{"compound": "Ag5Cu4", "space_group": "I4/mmm", "method": "MACE-MPA-0 (machine-learned potential)", "shear modulus (Hill average) [GPa]": 25.67, "Young's modulus (Hill average) [GPa]": 70.85, "elastic constant C11 [GPa]": 129.6, "elastic constant C12 [GPa]": 66.83, "elastic constant C13 [GPa]": 96.37, "elastic constant C33 [GPa]": 108.7}
{"compound": "φ-AgIn2", "space_group": "I4/mcm", "method": "HSE12", "lowest optical phonon at the zone centre (negative if imaginary) [cm⁻¹]": 52.94}
{"compound": "cubic CaCoH6K", "space_group": "F-43m", "method": "PET-OMat-S+D3(BJ) (machine-learned potential)", "bulk modulus [GPa]": 40}
{"compound": "tetragonal AsBr5ClCs2Na", "space_group": "I4mm", "method": "r²SCAN-L", "computed band gap [eV]": 2.64}
{"compound": "MgIrZn2", "space_group": "I4/mmm", "method": "optB86b-vdW", "volume [Å³/atom]": 14.5}
{"compound": "tetragonal InOScYb2", "space_group": "P4/mmm", "method": "PBEsol", "density of states within about 0.2 eV of the Fermi level [states/eV per atom]": 3.486, "shear modulus (Hill average) [GPa]": 56.41, "Young's modulus (Hill average) [GPa]": 137.3, "elastic constant C11 [GPa]": 157.3, "elastic constant C12 [GPa]": 25.92, "elastic constant C13 [GPa]": 56.16}
{"compound": "trigonal MoS2Se2V", "space_group": "P3m1", "system": "at 3 gigapascals", "method": "r²SCAN+D3(BJ)", "change in volume [%]": -5.437}
{"compound": "W4Si3Ge5", "space_group": "Imm2", "system": "at 15 GPa", "method": "HISS+SOC", "density of states within about 0.4 eV of the Fermi level [states/eV per atom]": 0.081}
{"compound": "tetragonal BaC2Fe2", "space_group": "I4/mmm", "method": "MACE-MPA-0 (machine-learned potential)", "elastic constant C44 [GPa]": 23.90, "Poisson's ratio (Hill average)": 0.294, "longitudinal speed of sound in a polycrystal [km/s]": 5.435, "transverse speed of sound in a polycrystal [km/s]": 2.937, "elastic Debye temperature [K]": 401.6}
{"compound": "orthorhombic BN", "space_group": "Fmm2", "system": "[001]–[010] shear strain: +1.8%", "method": "rVV10", "lowest optical phonon at the zone centre (negative if imaginary) [cm⁻¹]": 750.5}
{"compound": "rhombohedral CaF6Mn", "space_group": "R-3", "method": "PBEsol+DMFT", "largest lasting moment of a d shell in the paramagnet [μB]": 2.944, "largest instantaneous moment of a d shell [μB]": 3.093}
{"compound": "tetragonal Ba3STe2", "space_group": "I4/mmm", "method": "PBEsol", "formation energy [eV/atom]": -1.86}
{"compound": "tetragonal BGa2In2N5", "space_group": "I-4m2", "method": "LAK", "electron effective mass [m_e]": 0.17}
{"compound": "rhombohedral Se2Sn", "space_group": "R3m", "method": "r²SCAN+D3(BJ)", "density of states within about 0.2 eV of the Fermi level [states/eV per atom]": 0.249, "mean Fermi velocity [10⁵ m/s]": 4.343}
{"compound": "hexagonal O3Se", "space_group": "P6322", "method": "PBEsol+D3(BJ)", "volume [Å³/atom]": 9.2, "experiment": "O3Se (P-421c): volume = 15.32 Å³/atom (diffraction)"}
{"compound": "tetragonal AsBi2PRb4Sr4", "space_group": "I4mm", "method": "TM", "computed band gap [eV]": 0.89}
{"compound": "cubic Mg6O8Sn", "space_group": "Fm-3m", "method": "PBEsol+D3(BJ)", "static dielectric constant": 9.3}
{"compound": "orthorhombic BrClO4Pb2Sb2", "space_group": "Amm2", "method": "BEEF-vdW", "bulk modulus [GPa]": 44}
{"compound": "tetragonal Al5Ni4Pt", "space_group": "P4/mmm", "method": "r²SCAN-L", "volume [Å³/atom]": 12.4}
{"compound": "tetragonal As4BeMgPb2", "space_group": "I-4", "method": "PBEsol", "shear modulus (Hill average) [GPa]": 23.00, "Young's modulus (Hill average) [GPa]": 60.20, "elastic constant C11 [GPa]": 68.95, "elastic constant C12 [GPa]": 43.40, "elastic constant C13 [GPa]": 41.83, "elastic constant C33 [GPa]": 80.28}
{"compound": "pyrite O2Ti", "method": "PBEsol", "mean electronic relative permittivity": 9.873, "long-wavelength refractive index (mean over directions)": 3.142, "birefringence (extraordinary less ordinary index)": 0.000, "experiment": "O2Ti (anatase, I41/amd): refractive index = 2.45; O2Ti (rutile, P42/mnm): electronic permittivity = 7.37 (weighted mean over directions), size of the birefringence = 0.287 (mean value)"}
{"compound": "rhombohedral AuCV2", "space_group": "R-3m", "method": "r²SCAN+SOC", "formation energy [eV/atom]": -0.48}
{"compound": "orthorhombic Fe3Ni2Pt", "space_group": "Cmmm", "method": "MACE-MPA-0 (machine-learned potential)", "remark": "without LO-TO splitting", "highest zone-center phonon [cm-1]": 239}
{"compound": "cubic AuHfNbTa", "space_group": "F-43m", "method": "HSE06", "remark": "without LO-TO splitting", "highest zone-center phonon [cm-1]": 200}
{"compound": "In3GaO6", "space_group": "Cmc21", "system": "at 12 GPa", "method": "CHGNet 0.3.0+D3(BJ) (machine-learned potential)", "volume [Å³/atom]": 11.4}
{"compound": "rhombohedral FNSr2", "space_group": "R-3m", "method": "r2SCAN", "shear modulus (Hill average) [GPa]": 38.11, "Young's modulus (Hill average) [GPa]": 94.63, "elastic constant C11 [GPa]": 131.0, "elastic constant C12 [GPa]": 35.92, "elastic constant C13 [GPa]": 34.23}
{"compound": "ZrCuSn", "space_group": "P63mc", "method": "rSCAN", "formation energy [eV/atom]": -0.42}
{"compound": "cubic Mn3Pt", "space_group": "Pm-3m", "system": "+3% (110) biaxial strain, out-of-plane dimension fixed", "method": "r2SCAN", "magnetic moment [μB/atom]": 2.88}
{"compound": "orthorhombic CaMgS2", "space_group": "Cmcm", "method": "PBEsol", "static dielectric constant": 21.8}
{"compound": "tetragonal SiTaZr", "space_group": "I4/mmm", "method": "r2SCAN", "lattice constant a [Å]": 3.843, "lattice constant c [Å]": 14.74, "density [g/cm³]": 9.158, "mean distance to the nearest neighbour [Å]": 2.751, "mean distance from Zr to its 5 nearest neighbours [Å]": 2.800}
{"compound": "rhombohedral Al3In2Sb5", "space_group": "R3m", "method": "PBEsol", "formation energy [eV/atom]": -0.08}
{"compound": "tetragonal GaLaPt2Ti", "space_group": "I-4m2", "method": "PET-MAD-S 1.6 (machine-learned potential)", "shear modulus (Hill average) [GPa]": 25.17, "Young's modulus (Hill average) [GPa]": 70.59, "elastic constant C11 [GPa]": 140.9, "elastic constant C12 [GPa]": 98.65, "elastic constant C13 [GPa]": 114.5, "elastic constant C33 [GPa]": 155.3}